First-principles data

PBEsol+D3(BJ) gives the (11-20) surface of InGaS3 (R3c) (9.5 Å film) (remark: doubtful: it includes the strain energy of another functional's geometry) a γ_surf of 0.8 J m⁻².

PBE+D3(BJ) predicts that a sheet of HfSn2S4Se2 (Cm) (1 layer) (remark: doubtful) has an IP of 6.3 eV.

LAK gives Ba2YNbO6 (1 1 0) (No. 225) (film thickness 9.0 Å) an IP of 5.6 eV.

PBEsol predicts that C15 ThIr2 has a density of states N(E) averaged over approximately E_F ± 0.4 eV of 0.829 states/eV per atom.

WC gives AlIn2GaTe3Se (No. 71) a computed band gap E_g of 0.0 eV.

PBE predicts that IrRh2Al3 (0 0 1) (No. 12) (film thickness 19.0 Å) has a work function of 4.7 eV.

PBEsol predicts that an iron-on-iridium substitution (Fe(Ir)) in A15 Ti3Ir (No. 223) (1 in every 8 substituted) has a density of states N(E) averaged over approximately E_F ± 0.4 eV of 1.378 states/eV per atom.

SCAN predicts that SnGeSi4 (No. 156) has a hole conductivity effective mass (directional harmonic mean) of 0.174 m_0.

PET-OMat-S (machine-learned potential) gives In (1 1 0) (No. 229) (film thickness 13.2 Å) a γ_surf of 0.3 J m⁻². In experiments on In (phase not stated), the mean surface energy is 0.674 J/m² (high temperature, printed temperature unit doubtful).

PBEsol predicts that MgAl7 (No. 166) has an a of 2.894 angstrom and a c-axis length of 55.82 angstrom.

r²SCAN gives MgCo6P4 (No. 187) a mean atomic volume of 11 Å3/atom. In the lab, it shows a volume of 11.62 Å³/atom (diffraction).

PBEsol predicts that In2AlSb3 (1 0 0) (No. 119) (film thickness 9.1 Å) has an IP of 4.7 eV.

PBEsol predicts that SrCaZrRuO6 (I-4) has a mean atomic volume of 12 Å3/atom.

PBEsol gives FeCoPd (1 0 0) (No. 107) (film thickness 4.3 Å) a work function of 4.4 eV.

PBE gives a neutral silicon-site vacancy (V(Si)) (next to 2 C) in ordered Si2.5Ge0.5C2 (No. 8) (30-atom supercell, elemental reference states) a formation energy of 0.8 eV.

PBEsol predicts that a carbon-on-nitrogen substitution (C(N)) (next to 4 Ga) in ordered In0.2Ga0.8N (No. 82) (1 in every 15 substituted) (remark: doubtful) has a substitution energy E_sub of 3.6 eV.

PBE gives a tungsten-on-titanium substitution (W(Ti)) in Ti2HfCN2 (No. 164) (1 in every 8 substituted) a density of states N(E) averaged over approximately E_F ± 0.4 eV of 0.312 states/eV per atom.

PBE+rVV10L gives Nb3Mo4 (0 0 1) (No. 12) (film thickness 14.2 Å) a density of states N(E) averaged over approximately E_F ± 0.2 eV of 0.791 states/eV per atom.

PW91 gives a (110) slab of LiCl (with a thickness of about 7 Å) a CBM depth below vacuum of 1.7 eV.

PBE gives Cu3Au-type Pt3Zn (1 1 1) (film thickness 11.2 Å) a work function of 5.2 eV.

PET-OMat-S+D3(BJ) (machine-learned potential) predicts that a chlorine-on-selenium substitution (Cl(Se)) in 2H-WSe2 (1 in every 16 substituted) has a substitution energy E_sub of 0.3 eV.

PBEsol predicts that Co3Ni2Cu3Al8 (No. 25) has a net magnetization of 0.0 μB per atom.

LDA predicts that the (100) surface of InGa2As3 (Imm2) (8.1 Å film) has an IP of 5.1 eV.

LDA predicts that a (001) slab of LiF (ca. 10 Å thick, outermost lithium exchanged for silver) (remark: doubtful: the gap is so narrow that the bands may be crossed or inverted) has a computed minimum direct band gap of 0.093 eV.